When Ta4VW5 (P4/mmm) is calculated with DFT-HSE06, the calculated energy band gap is 0.00 eV.
When ordered In$_{0.5}$Al$_{0.5}$Sb (R3m) (biaxial ε$_{∥}$ = -2%, (0001) plane) is calculated with DFT-PBEsol, the harmonic average of the effective mass of holes over crystal directions is 0.086 m₀, the E$_{strained}$ − E$_{unstrained}$ is 8.307 meV per atom and the direction-averaged in-plane stress σ$_{ip}$ (positive for tension) is -2.140 GPa.
We ran DFT (LDA) on YCo$_{3}$ (R$\bar{3}$m) and found that its calculated energy band gap is 0.00 eV.
When NbGe (Immm) is calculated with BLYP, the calculated energy band gap is 0.00 eV.
When Ti$_{2}$Nb$_{2}$CN (P3m1) is calculated with MS1, the ΔE$_{f}$ is -0.84 eV/atom.
We ran DFT-PBEsol on MnFeCo$_{3}$Ni$_{3}$ (Amm2) and found that its magnetic moment per atom is 1.38 Bohr magnetons per atom.
We ran EAM (force field) on Pt$_{2}$PdFe$_{9}$ (P4/mmm) (uniaxial strain ∥ [001]: -0.5%) and found that its E$_{strained}$ − E$_{unstrained}$ is 0.004 meV per atom and its applied uniaxial stress (σ > 0 for tension) is -0.023 GPa.
We ran DFT-r2SCAN on Ti$_{5}$Rh$_{4}$Pt (P4/mmm) and found that its DOS within ~0.2 eV of E$_{F}$ is 1.074 states/eV per atom.
When La2CoAuC (P4/mmm) is calculated with MACE-MPA-0 (machine-learned potential) (remark: without LO-TO splitting), the maximum zone-center phonon frequency (no LO-TO splitting) is 709 cm-1.
We ran DFT-HSE06 on Bi$_{2}$WO$_{6}$ (C2/m) (-3% (100) biaxial strain, out-of-plane dimension fixed) and found that its calculated minimum direct band gap is 3.050 eV.
When Zn2MgWO6 (P21/c) is calculated with DFT-PBEsol, the ΔE$_{f}$ is -2.01 eV/atom.
When Mn7Co (I4/mmm) is calculated with SevenNet-0 (machine-learned potential), the bulk modulus B is 248 GPa.
When AgCdSbS$_{4}$ (I$\bar{4}$) is calculated with DFT-HSE06, the electron effective mass m* is 0.30 m₀.
We ran M05-2X on CsNa$_{2}$As (R$\bar{3}$m) and found that its calculated energy band gap is 2.40 eV.
When A15 V3Ir (Pm-3n) (+1.5% shear strain between [110] and [001]) is calculated with optB88-vdW, the calculated energy band gap is 0.00 eV. As measured, unstrained V3Ir (A15, Pm-3n) has a band gap of 0 eV (a metal, no gap).
When Be$_{2}$HgZn$_{2}$Se$_{5}$ (R3m) (uniaxial strain ∥ [11$\bar{2}$0]: -0.75%) is calculated with DFT-PBEsol, the calculated minimum direct band gap is 0.569 eV.
When In$_{3}$Y$_{4}$BN$_{8}$ (P3m1) (pressure: 10 GPa) is calculated with DFT-HSE06, the lattice parameter a is 3.542 Å, the cell parameter along the c axis is 21.72 Å, the density is 5.792 g/cm^3, the mean nearest-neighbour distance is 2.046 Å, the shortest bond length from In to its first coordination sphere is 2.100 Å and the longest center-to-vertex distance in the In coordination polyhedron is 2.337 Å.
When Chevrel-phase Mo$_{3}$Te$_{4}$ is calculated with DFT-r2SCAN, the ΔE$_{f}$ is -0.30 eV/atom.
We ran DFT-r2SCAN on N-Nb$_{2}$O$_{5}$ (-3.6% (001) biaxial strain, out-of-plane dimension fixed) (remark: doubtful: the cell isn't fully relaxed) and found that its E$_{strained}$ − E$_{unstrained}$ is 45.57 meV per atom and its direction-averaged in-plane stress σ$_{ip}$ (positive for tension) is -14.32 GPa.
We ran DFT-PBEsol on ZrW$_{2}$VSi$_{4}$ (C2/m) and found that its density is 8.518 g/cm^3, its mean nearest-neighbour distance is 2.475 Å, its lattice parameter a is 8.811 Å, its lattice constant b is 4.203 Å, its cell parameter along the c axis is 6.588 Å and its conventional unit-cell parameter β is 96.03 deg.
We ran PET-OMat-S (machine-learned potential) on Hf2Pt2GaBi (Pmn21) and found that its energy relative to the I$\bar{4}$2d ordering is 7.941 meV per atom.
We ran AM05 on Sr$_{2}$RhPt$_{3}$Si$_{4}$ (P$\bar{4}$m2) and found that its volume per atom is 17.6 Å^3/atom.
When W$_{3}$VS$_{6}$Se$_{2}$ (P3m1) (pressure: 2 GPa) is calculated with r²SCAN+D3(BJ), the volume per atom is 17.8 Å^3/atom.
We ran BEEF-vdW on Na2Hg2GeSn (P-6m2) and found that its volume per atom is 26.0 Å^3/atom.
When TlPb$_{2}$F$_{5}$ (I4/mmm) (fixed CsPb$_{2}$F$_{5}$ cell) is calculated with vdW-DF3-opt2, the bulk modulus B is 25 GPa.
We ran DFT-HSE06 on B2 CaTe (pressure: 1.5 GPa) and found that its calculated energy band gap is 0.32 eV. Measurements on CaTe (Fm-3m) at ambient pressure find an optical gap of 4.1 eV.
We ran DFT-PBEsol on ScCu2GeP (I4mm) (on the lattice of YCu2GeP) and found that its mean nearest-neighbour distance is 2.476 Å and its average distance from the Sc site to its 16 nearest neighbors is 3.105 Å.
When NiAs-type NbS (pressure: 5 GPa) is calculated with DFT-r2SCAN, the volumetric strain is -2.527 %.
We ran DFT-r2SCAN on CoIr$_{2}$Pd$_{2}$ (I4/mmm) (remark: doubtful: two programs disagree under PBEsol) and found that its magnetic moment per atom is 0.76 Bohr magnetons per atom.
When ordered Ga$_{0.625}$Al$_{0.375}$P (Amm2) ([001] axis strained by -3%, remaining dimensions unchanged) is calculated with DFT-HSE06, the mean nearest-neighbour distance is 2.342 Å, the shortest bond length from Ga to its first coordination sphere is 2.342 Å and the longest center-to-vertex distance in the Ga coordination polyhedron is 2.346 Å.
When Rb$_{2}$AuCuSe$_{2}$ (C2/m) is calculated with SG4, the bulk modulus B is 15 GPa.
When CaAgAsS$_{4}$ (C2) is calculated with SCAN (remark: doubtful: it includes the strain energy of another functional's geometry), the ΔE$_{f}$ is -0.73 eV/atom.